First-principles data

PW91 gives a (11-20)-oriented surface of C2HfZr in P-6m2, No. 187 (6.7 Å film) a density of states N(E) averaged over approximately EF ± 0.2 eV of 0.574 states/eV per atom.

DFT (LDA) predicts that a (010)-oriented surface of BiF2N2V in Cmmm, No. 65 (7.5 Å film) has a density of states N(E) averaged over approximately EF ± 0.2 eV of 0.423 states/eV per atom, a spin polarisation near the Fermi level of 57.24 % and a maximum site-projected spin moment of 0.418 Bohr magnetons.

revPBE predicts that a (11-20)-oriented surface of CaGa2 in P63/mmc, No. 194 (9.0 Å film) has a density of states N(E) averaged over approximately EF ± 0.2 eV of 0.661 states/eV per atom.

DFT-PBE gives the (010) surface of HfZrSi2 in Pmc21 (15.9 Å film) a density of states N(E) averaged over approximately EF ± 0.2 eV of 0.574 states/eV per atom.

DFT-PBEsol gives a (010)-oriented slab of As2CrMn (about 12 Å thick (on the ordered crystal's own axes)) a density of states N(E) averaged over approximately EF ± 0.2 eV of 0.702 states/eV per atom, a spin polarisation near the Fermi level of -0.36 % and a maximum site-projected spin moment of 2.549 Bohr magnetons.

DFT (LDA) gives a (001)-oriented surface of PdSn4 in Ccce, No. 68 (9.8 Å film) a density of states N(E) averaged over approximately EF ± 0.2 eV of 0.616 states/eV per atom.

r2SCAN+rVV10 gives the (001) surface of CrTe in Fm-3m (11.4 Å film) a density of states N(E) averaged over approximately EF ± 0.2 eV of 0.468 states/eV per atom, a spin polarisation near the Fermi level of 100 % and a maximum site-projected spin moment of 4.018 Bohr magnetons.

DFT-PBEsol predicts that the (100) surface of WMo in C2/m (4.4 Å film) has a density of states N(E) averaged over approximately EF ± 0.2 eV of 1.060 states/eV per atom.

DFT-PBE gives a (110)-oriented surface of HNi in Fm-3m, No. 225 (21.1 Å film) (remark: doubtful) a density of states N(E) averaged over approximately EF ± 0.2 eV of 0.485 states/eV per atom.

DFT-PBE gives the (001) surface of YP in Fm-3m (22.4 Å film) a density of states N(E) averaged over approximately EF ± 0.2 eV of 0.098 states/eV per atom.

DFT (LDA) gives NbMoSe4 in Cm a density of states N(E) averaged over approximately EF ± 0.2 eV of 0.600 states/eV per atom.

DFT-PBEsol gives the (311) surface of PdAl2 in Fm-3m (7.1 Å film) a density of states N(E) averaged over approximately EF ± 0.2 eV of 0.455 states/eV per atom.

PBE+D4 predicts that the (101) surface of θ-Al2Cu in I4/mcm (3.8 Å film) has a density of states N(E) averaged over approximately EF ± 0.2 eV of 0.517 states/eV per atom.

DFT-PBEsol predicts that C2MoTa in P-6m2, No. 187 has a density of states N(E) averaged over approximately EF ± 0.2 eV of 0.510 states/eV per atom, a mean magnitude of the group velocity on the Fermi surface of 3.673 10⁵ m/s, an arithmetic mean of the Voigt and Reuss shear moduli of 190.6 GPa, an E_VRH of 481.7 GPa, a stiffness matrix element C11 of 566.0 GPa and a stiffness matrix element C12 of 228.3 GPa.

PW91 predicts that a (11-20)-oriented surface of Fe3Mn in P-6m2, No. 187 (7.3 Å film) (remark: doubtful) has a density of states N(E) averaged over approximately EF ± 0.2 eV of 1.950 states/eV per atom.

DFT-r2SCAN gives Mn3Sn in P63/mmc, No. 194 a density of states N(E) averaged over approximately EF ± 0.2 eV of 0.752 states/eV per atom, a spin polarisation near the Fermi level of -37.00 % and a maximum site-projected spin moment of 3.113 Bohr magnetons. Experimentally, Mn3Sn (P63/mmc) has an ordered moment of 3 μB (hexagonal, AB-stacked breathing kagome, for Mn, neutron diffraction).

vdW-DF-cx predicts that a (001)-oriented slab of GeSiTi (about 9 Å thick (on the ordered crystal's own axes)) has a density of states N(E) averaged over approximately EF ± 0.2 eV of 0.800 states/eV per atom.

PW91 predicts that a (110)-oriented surface of Al2RhRu in P4/mmm, No. 123 (10.5 Å film) has a density of states N(E) averaged over approximately EF ± 0.2 eV of 0.581 states/eV per atom.

AM05 predicts that a (110)-oriented surface of B2 AuLu (10.0 Å film) has a density of states N(E) averaged over approximately EF ± 0.2 eV of 0.657 states/eV per atom.

DFT-PBE gives the (110) surface of TiVSi4 in F222 (4.1 Å film) (remark: doubtful) a density of states N(E) averaged over approximately EF ± 0.2 eV of 0.756 states/eV per atom.

DFT-PBEsol gives La2Sb in I4/mmm, No. 139 a density of states N(E) averaged over approximately EF ± 0.2 eV of 1.327 states/eV per atom.

DFT-PBE predicts that a (311)-oriented slab of Pd (about 10 Å thick, with Co for the outermost Pd) has a density of states N(E) averaged over approximately EF ± 0.2 eV of 1.401 states/eV per atom, a spin polarisation near the Fermi level of -59.65 % and a maximum site-projected spin moment of 2.153 Bohr magnetons.

DFT (LDA) gives CoSe in P63/mmc, No. 194 a density of states N(E) averaged over approximately EF ± 0.2 eV of 0.925 states/eV per atom.

SCAN predicts that CSi in P63/mmc, No. 194 has a density of states N(E) averaged over approximately EF ± 0.2 eV of 0.092 states/eV per atom.